DFT results

crystal  space group  case  method  result  experiment
Al4 As3 In3 P4  R3m  1.5 GPa  vdW-DF-cx  computed direct gap E_g,dir 0.985 eV  -
Mg4HfSiO8  P3m1  -  hybrid DFT (HSE06)  computed direct gap E_g,dir 5.967 eV; median photon energy of the optical transitions 12.60 eV  -
Li2SrNb2O7  I4/mmm  +0.5% biaxial strain in the (001) plane  hybrid DFT (HSE06)  computed direct gap E_g,dir 3.496 eV; ΔE vs. the undeformed cell 0.581 meV atom⁻¹; mean in-plane normal stress in the tension-positive convention 1.730 GPa  -
alpha-PbO2-type germanium dioxide  -  (010) in-plane biaxial strain of -3%  MS-B86bl  computed direct gap E_g,dir 2.497 eV  unstrained GeO2 (rutile, P42/mnm): band gap 4.6 eV (single crystal, spectroscopic ellipsometry)